Calculated properties

crystal & symmetry & system & theory & volume [Å³ per atom] & measured \\
\hline
Cu2ZnSiSe3S & Cm & - & r2SCAN & 20.2 & - \\
hexagonal Ca$_{4}$Au$_{5}$Ge$_{3}$ (calcium gold germanide) & P-6m2, #187 & - & r2SCAN & 21.7 & - \\
tetragonal PdCrTiO$_{6}$ (palladium chromium titanium oxide) & P4$_{2}$nm, #102 & - & r2SCAN & 10.2 & - \\
Mg3ZnO4 & Pmn21 & - & r2SCAN+rVV10 & 11.7 & - \\
cubic ordered Mg$_{0.75}$Zn$_{0.25}$S & P-43m, #215 & - & HSE06 & 22.0 & - \\
tetragonal zinc cyanamide & I-42d, #122 & - & HSE06 & 13.4 & volume = 13.16 Å³/atom (293 K, diffraction) \\
hexagonal La-Mg-Cu compound LaMg$_{4}$Cu & P-62m, #189 & - & r2SCAN & 23.3 & - \\
rhombohedral magnesium hafnate & R-3, #148 & - & r2SCAN+rVV10 & 11.4 & - \\
tetragonal CaSnF$_{4}$ (calcium tin fluoride) & P4/mmm, #123 & - & r2SCAN & 14.9 & - \\
rhombohedral zinc sulphide & R3m, #160 & - & r2SCAN & 19.6 & volume = 19.78 Å³/atom (diffraction) \\
HfTi2C3 & P-3m1 & - & r2SCAN & 10.9 & - \\
Cd4Se3S & Pmn21 & - & r2SCAN & 27.9 & - \\
triclinic Tb$_{3}$CuO$_{6}$ (terbium copper oxide) & P-1, #2 & - & r2SCAN+U & 13.0 & - \\
MgAs2 & I4122 & - & r2SCAN+rVV10 & 23.9 & - \\
triclinic Mn$_{3}$Fe$_{3}$P$_{4}$O$_{16}$ & P-1, #2 & - & r2SCAN & 11.6 & - \\
BaSn5 & P6/mmm & - & r2SCAN & 30.4 & - \\
tetragonal ZnMnSnO$_{4}$ (zinc manganese tin oxide) & P4$_{1}$22, #91 & - & r2SCAN & 12.0 & - \\
orthorhombic Ho$_{3}$WO$_{7}$ (holmium tungsten oxide) & C222$_{1}$, #20 & - & r2SCAN+U & 12.9 & - \\
Sc3C & R-3m & - & r2SCAN & 20.0 & - \\
tetragonal BeCu$_{2}$GeS$_{4}$ & I-4, #82 & - & r2SCAN & 17.1 & - \\
tetragonal TaNbN (tantalum niobium nitride) & P4/nmm, #129 & - & r2SCAN & 13.1 & - \\
hexagonal TmAl$_{3}$C$_{3}$ (thulium aluminum carbide) & P6$_{3}$/mmc, #194 & - & HSE06 & 12.2 & - \\
MgAl & P4/mmm & - & r2SCAN & 18.8 & - \\
monoclinic Re$_{2}$SbO$_{6}$ & C2/c, #15 & - & r2SCAN & 12.1 & - \\
orthorhombic Hf-Pd compound HfPd & Cmcm, #63 & - & r2SCAN & 18.5 & - \\
hexagonal Zn$_{4}$In$_{2}$O$_{7}$ (zinc indium oxide) & P6$_{3}$/mmc, #194 & - & r2SCAN & 12.6 & - \\
SnV6O12 & R-3 & - & r2SCAN & 10.0 & - \\
orthorhombic K$_{2}$Zn$_{6}$O$_{7}$ (potassium zinc oxide) & Pnnm, #58 & nonmagnetic calculation & r2SCAN & 13.0 & K2Zn6O7 (P42nm): volume = 13.20 Å³/atom (diffraction) \\
monoclinic LiTi$_{2}$O$_{4}$ (lithium titanium oxide) & C2/m, #12 & - & r2SCAN & 10.6 & LiTi2O4 (Fd-3m): volume = 10.55 Å³/atom (diffraction) \\
hexagonal Sc$_{10}$Ga$_{3}$Sb$_{3}$ (scandium gallium antimonide) & P-62m, #189 & - & r2SCAN & 21.9 & - \\
pyrite-type CdS$_{2}$ & - & - & HSE06 & 21.4 & - \\
Hf2CuSi2 & P4/mbm & - & r2SCAN & 16.0 & - \\